Calculated properties

According to PBE+U, the potassium yttrium vanadium oxide K2YV5O15 in Cmmm has a largest spin moment on one atom of 0.000 μB. At the PBE level, GeCo in Pm-3m (ferromagnetic order) shows a largest spin moment on one atom of 0.863 μB. As measured, unstrained MnTiO3 (R-3) has an ordered moment of 4.529 μB (for Mn, 5 K, neutron powder diffraction). At the PBE level, pyrophanite (manganese(II) titanate) (under biaxial strain of -4.5% in the (0001) plane) shows a largest spin moment on one atom of 3.708 μB. At the AM05 level, iron(II) chromite in Fd-3m (under biaxial strain of +2% in the (001) plane) shows a largest spin moment on one atom of 3.350 μB. Experimentally, FeF2 (P42/mnm) has an ordered moment of 4.05 μB (rutile, powder, for Fe, neutron diffraction). At the PBEsol level, ferrous fluoride in P4_2/mnm shows a largest spin moment on one atom of 3.563 μB. At the PBE+U level, BaMn2Ga2O6 in I-42m shows a largest spin moment on one atom of 4.590 μB. According to PBE, BiI3-type vanadium(III) bromide has a largest spin moment on one atom of 1.855 μB. At the HSE06 level, Mn2SSe in C2/m (-0.8% uniaxial strain along [001]) shows a largest spin moment on one atom of 4.383 μB. According to PBE, ordered RuCo2In0.5Al0.5 in R-3m has a largest spin moment on one atom of 1.542 μB. According to PBE+U, the manganese nickel oxide Mn5Ni3O12 in Im-3 has a largest spin moment on one atom of 4.660 μB. According to HSE06, the lithium niobium cobalt oxide Li4NbCo3O8 in R-3m has a largest spin moment on one atom of 2.831 μB. According to LDA, cubic perovskite CaVO3 (P = 12 GPa) (remark: doubtful) has a largest spin moment on one atom of 0.192 μB. At the PBE level, the Mn-Co-Ni compound Mn3CoNi4 in Cmmm (under biaxial strain of +1.6% in the (001) plane) shows a largest spin moment on one atom of 3.444 μB and a mean in-plane stress, positive in tension of 4.723 GPa. At the r²SCAN level, H2PbNi2As2O10 in C2/m (in the H2PbRu2As2O10 lattice) shows a largest spin moment on one atom of 0.991 μB. Measurements on Co2SiO4 (olivine, Pnma) find an ordered moment of 3.86 μB (single crystal, for Co, 2.5 K, Co1 site (0,0,0), total moment, single-crystal neutron diffraction). At the PBE+U level, cobalt(II) orthosilicate in P2_1/c shows a largest spin moment on one atom of 2.750 μB. As measured, unstrained Sr2Mn2O5 (Pbam) has an ordered moment of 3.44 μB (for Mn, 20 K, neutron powder diffraction). At the PBEsol level, the strontium manganese oxide Sr2Mn2O5 in Pbam (under biaxial strain of -1.5% in the (010) plane) (remark: not the ground state) shows a largest spin moment on one atom of 3.429 μB, an energy relative to the unstrained cell of 4.422 meV/atom and a mean in-plane stress, positive in tension of -3.772 GPa.